PBE+U run on MgMnV4O8 in Imm2 finished: energy of formation = -2.53 eV/atom
PW91 run on Ba2HfTe4 in I4/mmm (remark: doubtful: it includes the strain energy of another functional's geometry) finished: energy of formation = -1.30 eV/atom
r²SCAN+rVV10 run on ordered Sn0.5Ge0.5P in R3m (remark: doubtful: it includes the strain energy of another functional's geometry) finished: energy of formation = 0.07 eV/atom
GGA-PBEsol run on AgF2 (silver(II) fluoride), free-standing 2D crystal finished: energy of formation = -1.04 eV/atom
SCAN run on NaNbO3 (sodium niobate) in P4mm (remark: doubtful: it includes the strain energy of another functional's geometry) finished: energy of formation = -2.80 eV/atom; vs expt.: NaNbO3 (orthorhombic perovskite, Pbcm): formation enthalpy -1299 kJ/mol (powder, 298 K, oxide melt solution calorimetry with thermochemical cycle)
PET-OMAD-S (machine-learned potential) run on TiHfGe2Si2 in C2 finished: energy of formation = -0.55 eV/atom
revTPSS run on wurtzite zinc sulphide in P63mc, input structure: wurtzite (B4) (remark: doubtful: it includes the strain energy of another functional's geometry) finished: energy of formation = -0.73 eV/atom; vs expt.: ZnS (sphalerite, F-43m): formation enthalpy -1.0674 eV/atom (298.15 K)
GGA-PBE run on Ti2W5 in Fmmm (remark: doubtful: it includes the strain energy of another functional's geometry) finished: energy of formation = -0.01 eV/atom
MACE-MPA-0 (machine-learned potential) run on CoRu3Ge2Si2 in Pm finished: energy of formation = -0.40 eV/atom
PET-OMat-S (machine-learned potential) run on CaMgCo2Al8 in Cmmm finished: energy of formation = -0.29 eV/atom
GGA-PBEsol run on Y2Mn2S7 in Fd-3m finished: energy of formation = -1.20 eV/atom
GGA-PBEsol run on Ag3Cd3Sn2 in Pmm2 finished: energy of formation = 0.02 eV/atom